Computed values

At the r2SCAN+D4 level, triclinic HP2O2F3 in P-1 shows a calculated E_gap of 5.7 eV.
According to r2SCAN+U fit to orders, monoclinic Fe3Cr2F15 in C2/c has a width of the magnon spectrum from mapping the energies of magnetic orders onto a spin model of 52 meV, a paramagnetic Curie temperature θp by total-energy mapping of magnetic orders of -407 K, a spin-wave speed c from a spin model fitted to the energies of magnetic orderings of 10.3 km/s and a mean-field Néel temperature T_N from energy mapping of 465 K.
According to DFT-HSE06, orthorhombic Al2TaO5F in Pmn21 has a calculated direct band gap of 4.89 eV.
According to a learned potential, on a structure that the potential relaxed and DFT didn't, monoclinic CaBe2B2O6 in C2 has a V_MLIP (MLIP-relaxed geometry, not DFT-relaxed) of 8.40 Å³/atom, a formation energy from a machine-learning potential on its own relaxed structure without DFT relaxation of -2.969 eV atom⁻¹ and an energy relative to competing phases from a machine-learning potential, on a geometry optimized with the potential but not with DFT of 129 meV/atom.
At the r2SCAN+rVV10 level, orthorhombic PbLaO2F in Pnma shows a calculated E_gap of 3.1 eV.
According to r2SCAN+rVV10, tetragonal KNi2Ge2 in I4/mmm has a volume of 20 Å³/atom.
At the HSEsol level, monoclinic CsAlTe2 in C2/c shows a calculated direct band gap of 3.05 eV and a mass density of 4.30 g/cm³.
According to DFT-r2SCAN, monoclinic BaTlAsP6 in P21/m has a mass density of 4.01 g/cm³, a signed distance to the hull of all other phases (positive above) of 35 meV/atom and a cohesive energy of 3.41 eV atom⁻¹.
According to r2SCAN+rVV10, cubic LiAgS in F-43m has a shear modulus of elasticity of 19 GPa and a Young's modulus (Y) of 53 GPa.
At the DFT-r2SCAN level, tetragonal Ce3Cr2N6 in I4/mmm shows a mass density of 7.36 g/cm³, a signed distance to the hull of all other phases (positive above) of -21 meV/atom, a cohesive energy of 5.67 eV atom⁻¹ and a density of states at the Fermi level of 0.57 per eV per atom.
At the rev-vdW-DF2 level, tetragonal AgInI2 in I4/mcm shows a volume of 33 Å³/atom.
According to DFT-PBE, hexagonal YNiAs in P63/mmc has a mass density of 6.70 g/cm³, a signed distance to the hull of all other phases (positive above) of 7 meV/atom, a cohesive energy of 5.04 eV atom⁻¹ and a density of states at the Fermi level of 0.45 per eV per atom.
At the DFT-HSE06 level, orthorhombic PBr3 (phosphorus tribromide) in Pnma shows a calculated E_gap of 4.1 eV.
At the r2SCANh level, cubic Sr2BiScO6 in Fm-3m shows a calculated direct band gap of 3.83 eV, a mass density of 6.29 g/cm³ and a signed distance to the hull of all other phases (positive above) of 44 meV/atom.
According to DFT-r2SCAN, Sr2P2S6 in P21/c has a volume of 24 Å³/atom.
At the HSEsol level, rhombohedral LiSnCl3 (lithium tin trichloride) in R3c shows a formation energy per atom of -1.4 eV atom⁻¹.
At the DD-RSH-CAM with spin-orbit coupling level, monoclinic Ge2SeS in P21/m shows a calculated bandgap difference (lowest direct − fundamental, DD-RSH-CAM) of 0.04 eV.
According to DFT-PBE, rhombohedral Ce2Fe15Ga2 in R-3m has a volume of 14 Å³/atom.
According to r2SCAN+U, monoclinic NiFe3O5F in P21 has a formation energy per atom of -1.7 eV atom⁻¹.
According to DFT-r2SCAN, Heusler Co2TiGe has a largest site-resolved magnetic moment of 1.20 Bohr magnetons, a net magnetization of 0.48 T, an abs(P(EF)) of 100 % and a ferromagnetic stabilization energy relative to the lowest competing magnetic order of 140.1 meV per magnetic atom. Experimentally, Co2TiGe (Fm-3m) has a saturation moment per atom of 0.4975 μB (polycrystal, 2 K, SQUID-VSM saturation magnetization).
At the DFT-HSE06 level, monoclinic AgAuBr2 in C2/m shows a calculated direct band gap of 2.94 eV.
According to DFT-r2SCAN, CsPbBi in C2/c has a mass density of 5.11 g/cm³ and a cohesive energy of 2.25 eV atom⁻¹.
At the DFT-r2SCAN level, AuCu3-type YIn3 in Pm-3m shows a shear modulus of elasticity of 26 GPa and a Young's modulus (Y) of 68 GPa.
According to DFT-PBE, cubic NaI (sodium iodide) in F-43m has a volume of 46 Å³/atom. Experiment gives NaI (Fm-3m) a volume of 33.90 Å³/atom (diffraction).
According to DFT-r2SCAN, orthorhombic UNiSi2 in Cmcm has a calculated E_gap of 0.0 eV.
According to r2SCAN+U, Li2CrF4 in P4/mcc has a volume of 14 Å³/atom.
According to DFT-PBE, SrCaY2O5 in Cmcm has a volume of 15 Å³/atom.
According to the RPA on the volume (on PBEsol's orbitals), monoclinic Na2Ga2O3 in C2/m has a RPA atomic volume of 13.29 Å³/atom.
At the DFT-r2SCAN level, monoclinic MgV4O5 in C2/m shows a mass density of 5.27 g/cm³, a signed distance to the hull of all other phases (positive above) of 32 meV/atom and a cohesive energy of 5.82 eV atom⁻¹.
At the G₀W₀@r2SCAN, before the exciton level, trigonal CsScMo2O8 (cesium scandium molybdate) in P-3m1 shows a calculated QP gap Eg (G₀W₀, no e–h interaction) of 6.40 eV.
According to DFT-HSE06, rhombohedral LiRuO3 in R3c has a calculated E_gap of 1.6 eV.
According to DFT-r2SCAN, triclinic RaOs2O6 in P-1 has a calculated E_gap of 0.3 eV.